{"formula": "clean (0001) surface of ruthenium", "case": "C atom (in CH3; bonded to 3 H, and to 3 Ru of the surface) of the adsorbed product of the step InMe3 → InMe2* + Me*, coverage 0.99 per nm²", "xc": "PBEsol ΔSCF on r2SCAN+rVV10 geometries", "remark": "its lab check passed, but had no case like this; the product may have lower forms", "core-level C 1s binding energy (from the Fermi level, calibrated to one measured line) [eV]": 284.24}
{"formula": "Al3Sc", "sg": "Pm-3m", "case": "free-standing 3.07 nm thick (111) film, 13 atomic layers, with 3.5 N atoms/nm² adsorbed in an ordered layer on the top face", "xc": "r2SCAN", "remark": "this method missed its lab check on elements' work functions", "work function (mean of the top and bottom faces) [eV]": 4.55}
{"formula": "3C-SiC", "case": "lithium dopant on a silicon site (Li_{Si})", "xc": "DD-RSH-CAM", "remark": "a charge may not be stable", "lowest stable charge [e]": -3}
{"formula": "C2H4 adsorbed on amorphous SiO2 with 4.1 Si-CH3 per nm²", "case": "coverage 0.69 per nm², reacted: C3H7 (with CH3 from the surface, on Si)", "xc": "ωB97M-V//r2SCAN+rVV10", "remark": "not checked against measurements; one small patch, and a learned potential made the glass; other products may be lower", "reactive adsorption energy from the gas (negative if exothermic) [eV]": -1.20}
{"formula": "self-trapped holes (a peroxide at charge +2) in amorphous In-Ga-Zn oxide (In:Ga:Zn = 3:1:2)", "case": "on atoms within a few Å of an O site at the top of the valence band, originally bonded to Zn at 1.93 Å, Zn at 1.95 Å, Zn at 2.12 Å, In at 2.22 Å, Fermi level at the conduction band minimum, against the perfect film", "xc": "DD-PBE0", "remark": "a learned potential made the glass; not checked against measurements, and a related check on crystals missed; one site in one model", "formation energy (charge +2) [eV]": 3.40}
{"formula": "GaN(10-10), with one OH on each top Ga and one H on each top N", "case": "etch step *Ga + *OH + HCl(g) → *Ga-Cl + H2O(g) (HCl turning OH into H2O), 0.99 nm² cell", "xc": "r2SCAN+rVV10", "remark": "the saddle covers only a later part of the step", "Ga-Cl distance at the transition state (a bond that the reaction forms) [Å]": 2.37, "O-H distance at the transition state (a bond that the reaction forms) [Å]": 0.97, "Cl-H distance at the transition state (a bond that the reaction breaks) [Å]": 2.22, "O-Ga distance at the transition state (a bond that the reaction breaks) [Å]": 2.49}
{"formula": "the reaction NBN* → BN* + N* on Rh(111)", "xc": "optB88-vdW//rev-vdW-DF2", "remark": "the same calculation in rev-vdW-DF2 missed its lab check", "activation barrier from the adsorbed reactant [eV]": 1.07}
{"formula": "M-phase (P21/c) ZrO2 (110) film with 8 layers of metal ions and vacuum on both sides", "case": "with 1 NH3 taken up on each face per 39 Å² cell", "xc": "LDA on r2SCAN+rVV10 geometries", "remark": "not checked against measurements; sensitive to the arrangement of H", "magnitude of the difference between its faces' vacuum levels [eV]": 0.00}
{"formula": "Σ9 (552)/(-1-12)[1-10] asymmetric tilt grain boundary in bcc W", "xc": "PBEsol+SOC + Landauer transport", "remark": "the same calculation in r2SCAN missed its lab check", "specific resistance [fΩ m²]": 1.78, "mean electron reflection probability (incident from the (552) grain) [%]": 57.9, "mean electron reflection probability (incident from the (-1-12) grain) [%]": 58.3, "Landauer conductance per area [×10¹⁵ S/m²]": 0.3261}
{"formula": "a-Ga2O3", "case": "Ga atom (neighbours O at 1.82, 1.85, 1.88 and 1.88 Å; nearest metal Ga at 2.87 Å; 4.81 Å from the defect) at interstitial H (charge 0; as a hydroxyl; nearest metals Ga at 2.1 Å, Ga at 2.4 Å, Ga at 2.6 Å, Ga at 2.9 Å and Ga at 3.4 Å)", "xc": "HSE06 on r2SCAN geometries", "remark": "not checked against measurements; a learned potential made the glass; this method's Ga and In couplings were 30 to 70% too small in two measured radicals; the isotropic part lacks core polarization; this form is never the stable one in HSE06", "isotropic ⁶⁹Ga hyperfine coupling [MHz]": 39.1, "principal ⁶⁹Ga hyperfine value (smallest in size) [MHz]": 36.0, "principal ⁶⁹Ga hyperfine value (middle in size) [MHz]": 36.2, "principal ⁶⁹Ga hyperfine value (largest in size) [MHz]": 45.1}
{"formula": "the gas-phase dissociative electron attachment e⁻ + SiI(NMe2) → Si(NMe2) + I⁻", "xc": "PBE0-D3(BJ)//ωB97X-D3(BJ)", "remark": "not checked against measurements", "thermochemical threshold energy at 0 K [eV]": 0.07}
{"formula": "monoclinic HfO2(001) (aminated, bridging NH2: 3.8 nm⁻², bridging OH: 3.8 nm⁻²)", "case": "inhibitor layer of butanethiol (bound by BuSH + NH2* → C4H9S* + NH3), 1.06 nm² cell", "xc": "optB88-vdW//r2SCAN+rVV10", "remark": "r2SCAN+rVV10 missed its lab check on layers' densities and losses; the slab has a lower form", "saturation coverage (until sites run out or further molecules gain over 0.5 eV less than the first) [molecules per nm²]": 3.8}
{"formula": "AlCl2* → AlCl* + Cl* on the Al-terminated RuAl(100) surface", "xc": "RPBE//rev-vdW-DF2", "remark": "this method puts whole depositions too far uphill", "reaction energy (each species adsorbed separately) [eV]": 0.06}
{"formula": "wurtzite AlN", "sg": "P63mc", "case": "C on Al's site, charge -1, Cs symmetry", "xc": "r2SCAN", "mean distance from C to 3 N neighbours (for the defect's C) [Å]": 1.594, "net spin moment [μB]": 0}
{"formula": "Zr(NMe2)4 adsorbed on β-Si3N4(0001) with 6.0 F and 6.0 NH per nm²", "case": "coverage 0.67 per nm², intact", "xc": "rev-vdW-DF2//r2SCAN+rVV10", "remark": "not checked against measurements; at best metastable, as a reacted form is lower in r2SCAN+rVV10", "adsorption energy (negative if bound) [eV]": -0.53}
{"formula": "Pd3Te2", "sg": "Cmcm, No. 63", "case": "r2SCAN structure, axes a < c < b", "xc": "r2SCAN+SOC + Boltzmann transport with a constant mean free path", "remark": "not checked against measurements", "transverse orbital magnetoresistance Δρ/ρ (averaged over three axes, with field times mean free path at 100 T nm) [%]": 2.9, "transverse orbital magnetoresistance Δρ/ρ (averaged over three axes, with field times mean free path at 1000 T nm) [%]": 72, "longitudinal orbital magnetoresistance Δρ/ρ (averaged over three axes, with field times mean free path at 100 T nm) [%]": 1.3, "longitudinal orbital magnetoresistance Δρ/ρ (averaged over three axes, with field times mean free path at 1000 T nm) [%]": 22}
{"formula": "α-Al2O3", "case": "hydrogen dopant on an oxygen site (H_{O}), charge -1, H relaxed off the site, like an interstitial beside a vacancy, no free-carrier scattering, 1e20 defects/cm³, averaged over directions", "xc": "HSE06 (partly with r2SCAN force constants) + T-matrix and Boltzmann transport", "remark": "the same calculation in r2SCAN missed its lab check on dopants that give free carriers", "lattice thermal conductivity at 300 K (with only the defect's mass change) [W/(m K)]": 37.0}
{"formula": "O-deficient site (V_O) with 2 H added, close to the a-HfO2/a-InGaZnO4 interface", "case": "5.7 Å into the amorphous HfO2 from interface 1", "xc": "HSE06", "remark": "one site in one model", "net spin moment (charge state 0) [μB]": 0.00}
{"formula": "Si(110) covered with adsorbed hydrogen", "case": "reaction CH3(g) + H* → CH4(g) (abstraction by a radical) at a surface Si atom, 1.25 nm² cell", "xc": "RPBE//r2SCAN+rVV10", "remark": "not checked against measurements", "adsorption energy before reaction (negative if bound) [eV]": 0.06, "reaction energy (from the separated reactants to the separated products) [eV]": -1.32, "reaction energy (from the separated reactants to the adsorbed products, before desorption) [eV]": -1.27, "desorption energy of the gaseous product [eV]": -0.05}
{"formula": "YIrGe", "sg": "Pnma, No. 62", "case": "axes b < a < c", "xc": "r2SCAN", "lattice constant a [Å]": 6.875, "lattice constant b [Å]": 4.291, "lattice constant c [Å]": 7.594, "experiment": "a = 6.834, b = 4.263, c = 7.62 Å (Guinier powder X-ray diffraction, on the paper's own axes)"}
{"formula": "clean (010) face of orthorhombic NiSi (Pnma, shortest axis b)", "case": "surface Si atom (bonded to 4 Ni and Si, and to O of the adsorbate; 0.1 Å above the adsorbate-free surface's top heavy atom) beside intact adsorbed acetone, coverage 0.89 per nm²", "xc": "r2SCAN on r2SCAN+rVV10 geometries", "remark": "the thin slab distorts; the surface is metastable, as it has a lower form", "Bader charge of Si (ground state) [e]": 1.12, "Bader charge of Si (with the core hole, counting its charge) [e]": 0.48}
{"formula": "ZrNiSb", "sg": "Pnma", "case": "r2SCAN structure, axes b < a < c", "xc": "r2SCAN", "ballistic conductance per area (across the (111) plane) [×10¹⁵ S/m²]": 0.341}
{"formula": "CH3CHCH2 on Si-terminated TaSi2(10-12)", "xc": "rev-vdW-DF2", "remark": "this method missed its lab check on binding energies", "harmonic free energy of adsorption at 10 Pa (200 °C) [eV]": 0.33, "harmonic free energy of adsorption at 10 Pa (300 °C) [eV]": 0.61, "harmonic free energy of adsorption at 10 Pa (400 °C) [eV]": 0.88}
{"formula": "non-crystalline In-Zn oxide of metal composition In:Zn = 1:3", "case": "13 non-hydroxyl O atoms (those within 4 Å of the defect) at interstitial H (charge -1; as a hydroxyl; nearest metals Zn at 2.2 Å, In at 2.4 Å, Zn at 2.5 Å, In at 2.6 Å and Zn at 2.6 Å)", "xc": "r2SCAN", "remark": "not checked against measurements; a learned potential made the glass; it may ionize in a larger cell; metals trap two of the electrons, and in HSE06 such forms are almost never as stable as charge +1; includes a lasting rearrangement of the glass; without the cell's charged background, about 0.2 eV higher per unit of positive charge", "mean initial-state O 1s binding-energy shift (relative to the same atoms without the defect) [eV]": 0.08}